Crystal & Space group & System & Method & Remark & Result & expt. \\
\hline
Pb3Hf2TiO9 & P3m1 & - & HSE06 hybrid DFT & - & lattice constant a 5.755 Å; lattice constant c 7.159 Å; density 9.466 g/cm³; mean distance to the nearest neighbour 2.068 Å & - \\
Co$_{2}$MoTa & Cmmm & - & r2SCAN meta-GGA & - & lattice constant a 5.364 Å; lattice constant b 7.280 Å; lattice constant c 2.712 Å; density 12.38 g/cm³; mean distance to the nearest neighbour 2.636 Å & - \\
BiRb$_{2}$SbO$_{4}$ & C2 & under uniaxial strain of -1.5% in the [100] direction & r2SCAN meta-GGA & - & lattice constant a 7.952 Å; lattice constant b 8.792 Å; lattice constant c 5.781 Å; density 5.567 g/cm³; mean distance to the nearest neighbour 2.226 Å; shortest distance from Bi to its first shell of neighbours 2.084 Å & - \\
ordered CdSe$_{0.5}$S$_{0.5}$ & P3m1 & - & HSE06 hybrid DFT & - & lattice constant a 4.256 Å; lattice constant c 6.939 Å; density 5.124 g/cm³; mean distance to the nearest neighbour 2.578 Å; mean distance from S to its 4 nearest neighbours 2.570 Å & - \\
RaS2 & C2/c & +1.6% biaxial strain in the (001) plane & HSE06 hybrid DFT & - & lattice constant a 9.651 Å; lattice constant b 4.988 Å; lattice constant c 9.244 Å; density 4.934 g/cm³; mean distance to the nearest neighbour 2.494 Å; shortest distance from S to its first shell of neighbours 2.108 Å & - \\
MgK$_{2}$H$_{3}$F & Immm & - & r2SCAN meta-GGA & - & lattice constant a 3.982 Å; lattice constant b 4.058 Å; lattice constant c 13.44 Å; density 1.904 g/cm³; mean distance to the nearest neighbour 2.220 Å; shortest distance from K to its first shell of neighbours 2.767 Å & - \\
BaCaNb2B8 & Immm & - & r2SCAN meta-GGA & - & lattice constant a 3.118 Å; lattice constant b 5.408 Å; lattice constant c 16.05 Å; density 5.518 g/cm³; mean distance to the nearest neighbour 2.086 Å & - \\
Pt$_{2}$RuFe & P4/mmm & - & DFT (PBEsol) & - & lattice constant a 2.668 Å; lattice constant c 3.884 Å; density 16.43 g/cm³; mean distance to the nearest neighbour 2.668 Å; mean distance from Fe to its 12 nearest neighbours 2.695 Å; mean distance from Ru to its 12 nearest neighbours 2.695 Å & - \\
silver aluminum selenide (AgAlSe$_{2}$) & P3m1 & under uniaxial strain of +1.5% in the [1$\bar{1}$00] direction & HSE06 hybrid DFT & - & lattice constant a 3.757 Å; lattice constant c 7.125 Å; density 5.639 g/cm³; mean distance to the nearest neighbour 2.544 Å; shortest distance from Se to its first shell of neighbours 2.514 Å; longest distance from Se to its first shell of neighbours 2.827 Å & unstrained AgAlSe2 (chalcopyrite, I-42d): density = 5.07 g/cm³ (X-ray) \\
Cd$_{2}$OTe & I$\bar{4}$2d & - & r2SCAN meta-GGA & - & lattice constant a 5.797 Å; lattice constant c 11.33 Å; density 6.430 g/cm³; mean distance to the nearest neighbour 2.374 Å & - \\
ScGeSe3 & Cmc21 & -0.5% biaxial strain in the (010) plane & r2SCAN+rVV10 & - & lattice constant a 3.759 Å; lattice constant b 18.99 Å; lattice constant c 6.666 Å; density 4.948 g/cm³; mean distance to the nearest neighbour 2.560 Å; shortest distance from Se to its first shell of neighbours 2.475 Å & - \\
Ba$_{2}$TeH$_{2}$ & P$\bar{3}$m1 & under 8 GPa pressure & r2SCAN meta-GGA & - & lattice constant a 4.380 Å; lattice constant c 7.510 Å; density 5.379 g/cm³; mean distance to the nearest neighbour 2.708 Å; mean distance from the Te site to its 6 nearest neighbours 3.287 Å & - \\
CdPb$_{2}$S$_{2}$Se & Cm & +3% (001) biaxial strain & r2SCAN meta-GGA & - & lattice constant a 18.26 Å; lattice constant b 4.385 Å; lattice constant c 4.318 Å; density 6.684 g/cm³; mean distance to the nearest neighbour 2.680 Å; shortest distance from Pb to its first shell of neighbours 2.747 Å & - \\
silicon disulfide (SiS$_{2}$) & P3$_{2}$21 & under 1.5 GPa pressure & r2SCAN meta-GGA & - & lattice constant a 5.671 Å; lattice constant c 6.753 Å; density 2.442 g/cm³; mean distance to the nearest neighbour 2.133 Å; shortest distance from S to its first shell of neighbours 2.133 Å; longest distance from S to its first shell of neighbours 2.137 Å & SiS2 (orthorhombic, Ibam) at ambient pressure: density = 2.02 g/cm³ \\
VCrPt4 & Pmmm & +3% uniaxial strain along [010] & r2SCAN meta-GGA & doubtful & lattice constant a 2.751 Å; lattice constant b 3.883 Å; lattice constant c 8.274 Å; density 16.60 g/cm³; mean distance to the nearest neighbour 2.710 Å; shortest distance from Pt to its first shell of neighbours 2.676 Å & - \\
InCu$_{5}$ & P2/m & - & r2SCAN meta-GGA & doubtful: the k-mesh, or the interpolation on it, may be too coarse & lattice constant a 3.837 Å; lattice constant c 5.661 Å & - \\
GaTi$_{2}$N & R$\bar{3}$m & under 10 GPa pressure & r2SCAN meta-GGA & - & lattice constant a 2.939 Å; lattice constant c 19.66 Å; density 6.078 g/cm³; mean distance to the nearest neighbour 2.219 Å; shortest distance from Ga to its first shell of neighbours 2.717 Å; longest distance from Ga to its first shell of neighbours 2.939 Å & GaTi2N (P63/mmc) at ambient pressure: density = 5.75 g/cm³ (theoretical density from lattice parameters) \\
Al$_{6}$P$_{5}$As & C222 & under 3 GPa pressure & r2SCAN meta-GGA & - & lattice constant a 5.448 Å; lattice constant b 16.34 Å; lattice constant c 5.448 Å; density 2.683 g/cm³; mean distance to the nearest neighbour 2.352 Å; shortest distance from P to its first shell of neighbours 2.346 Å & - \\
SnPdLa & P$\bar{6}$2m & - & DFT (PBEsol) & - & lattice constant a 7.594 Å; lattice constant c 4.177 Å; density 8.692 g/cm³; mean distance to the nearest neighbour 2.928 Å & - \\
beta-hafnium molybdate & - & -2% (001) biaxial strain & HSE06 hybrid DFT & - & lattice constant a 11.11 Å; lattice constant b 7.854 Å; lattice constant c 7.461 Å; density 5.928 g/cm³; mean distance to the nearest neighbour 1.812 Å; shortest distance from Hf to its first shell of neighbours 2.084 Å & HfMo2O8 (C2/c): a = 11.414, b = 7.91, c = 7.439 Å (powder X-ray diffraction, on the paper's own axes) \\
Cd4S3Se & Amm2 & - & r2SCAN meta-GGA & - & lattice constant a 4.201 Å; lattice constant b 8.406 Å; lattice constant c 11.88 Å; density 4.947 g/cm³; mean distance to the nearest neighbour 2.558 Å & - \\
SnCdAsSb & R3m & under uniaxial strain of +4.5% in the [0001] direction & r2SCAN meta-GGA & - & lattice constant a 4.448 Å; lattice constant c 22.89 Å; density 5.435 g/cm³; mean distance to the nearest neighbour 2.678 Å; shortest distance from As to its first shell of neighbours 2.601 Å; longest distance from As to its first shell of neighbours 2.623 Å & - \\
ordered GaAs$_{0.5}$Sb$_{0.5}$ & P$\bar{4}$m2 & +1.5% (001) biaxial strain & r2SCAN meta-GGA & - & lattice constant a 4.242 Å; lattice constant c 11.62 Å; density 5.337 g/cm³; mean distance to the nearest neighbour 2.557 Å; shortest distance from Ga to its first shell of neighbours 2.511 Å; longest distance from Ga to its first shell of neighbours 2.632 Å & - \\
Mo$_{2}$Ti$_{3}$Si$_{2}$C$_{7}$ & R3m & - & r2SCAN meta-GGA & - & lattice constant a 3.218 Å; lattice constant c 57.26 Å; density 4.616 g/cm³; mean distance to the nearest neighbour 1.964 Å; shortest distance from Ti to its first shell of neighbours 2.006 Å; longest distance from Ti to its first shell of neighbours 2.104 Å & - \\
NiMgP & P$\bar{6}$m2 & - & DFT (PBEsol) & - & lattice constant a 3.735 Å; lattice constant c 3.614 Å; density 4.335 g/cm³; mean distance to the nearest neighbour 2.375 Å & - \\
ZnLuMg & P$\bar{6}$2m & - & DFT (PBEsol) & - & lattice constant a 7.257 Å; lattice constant c 4.101 Å; density 7.049 g/cm³; mean distance to the nearest neighbour 2.828 Å & - \\
Pt$_{4}$SnS$_{3}$Se$_{7}$ & P3m1 & - & r2SCAN+rVV10 & - & lattice constant a 3.691 Å; lattice constant c 27.11 Å; density 8.037 g/cm³; mean distance to the nearest neighbour 2.509 Å & - \\
NiAs-type PtSn & P63/mmc & - & r2SCAN meta-GGA & - & lattice constant a 4.137 Å; lattice constant c 5.478 Å; density 12.83 g/cm³; mean distance to the nearest neighbour 2.746 Å & a = 4.101, c = 5.441 Å (diffraction), density = 13.18 g/cm³ (niggliite, nickeline group) \\
Ga3Al2N2P3 & R3m & - & r2SCAN meta-GGA & - & lattice constant a 3.598 Å; lattice constant c 44.38 Å; density 3.845 g/cm³; mean distance to the nearest neighbour 2.108 Å & - \\
ordered Cd$_{0.25}$Zn$_{0.75}$Se & P$\bar{4}$m2 & -0.75% (110) biaxial strain & HSE06 hybrid DFT & - & lattice constant a 4.099 Å; lattice constant c 11.61 Å; density 5.317 g/cm³; mean distance to the nearest neighbour 2.492 Å; shortest distance from Se to its first shell of neighbours 2.471 Å; longest distance from Se to its first shell of neighbours 2.629 Å & - \\
1T-tin diselenide & - & - & rVV10 & - & lattice constant a 3.935 Å; lattice constant c 6.039 Å; density 5.673 g/cm³; mean distance to the nearest neighbour 2.785 Å; mean distance from Se to its 3 nearest neighbours 2.785 Å & a = 3.83 Å (CdI2-type layered, single crystal, HRTEM), density = 6.01 g/cm³ (trigonal) \\
strontium orthostannate (Sr$_{2}$SnO$_{4}$) & Cmce & - & HSE06 hybrid DFT & - & lattice constant a 5.715 Å; lattice constant b 12.47 Å; lattice constant c 5.816 Å; density 5.734 g/cm³; mean distance to the nearest neighbour 2.152 Å & - \\